* monoclinic CsCuAu2S2 in #12: r2SCAN+rVV10 crystal density 6.68 g/cm^3, energy relative to the most stable decomposition products 10 meV/atom, atomization energy per atom 3.67 eV atom⁻¹
* rhombohedral FeTiO3 in #148, no spin: r2SCAN+U mean atomic volume 9.7 Å³/atom; vs expt.: FeTiO3 (R-3): volume 10.53 Å³/atom (diffraction)
* orthorhombic CdPoO3 in #33: HSE06 hybrid DFT theoretical E_gap 3.93 eV
* Rb3ZnP2H in Cm: r2SCAN meta-GGA crystal density 2.52 g/cm^3, energy relative to the most stable decomposition products 74 meV/atom, atomization energy per atom 2.24 eV atom⁻¹
* monoclinic Li3Fe2InO6 in #12: r2SCAN+U crystal density 4.87 g/cm^3, energy relative to the most stable decomposition products 43 meV/atom
* cubic NiCrF6 in #225: r2SCAN+U formation enthalpy -2.49 eV atom⁻¹
* orthorhombic Zn2Al2TaN5 in #36: r2SCAN meta-GGA mean atomic volume 11.7 Å³/atom
* tetragonal Li2MgCdP2 in #115: HSE06 hybrid DFT theoretical minimum direct band gap 2.22 eV
* monoclinic Dy2SiTe in #6: DFT (PBEsol) mean atomic volume 26.0 Å³/atom
* hexagonal SrRh6As4 in #187: DFT (PBE) mean atomic volume 16.2 Å³/atom; vs expt.: volume 15.66 Å³/atom (diffraction)
* SmMgScO4 in Pnma: r2SCAN meta-GGA (remark: 4f moments left out) magnetic moment per atom 0.00 Bohr magnetons per atom
* perovskite LuCrO3: HSE06 hybrid DFT magnetic moment per atom 0.00 Bohr magnetons per atom
* tetragonal P4N4Br8 in #82: r2SCAN meta-GGA high-frequency relative permittivity 3.24
* pseudobrookite CoTi2O5: r2SCAN+U magnetic moment per atom 0.00 Bohr magnetons per atom
* tetragonal Cs2PdBrCl4 in #123: HSEsol mean atomic volume 34.0 Å³/atom
* monoclinic CrTh2VS6 in #14: r2SCAN meta-GGA magnetic moment per atom 0.00 Bohr magnetons per atom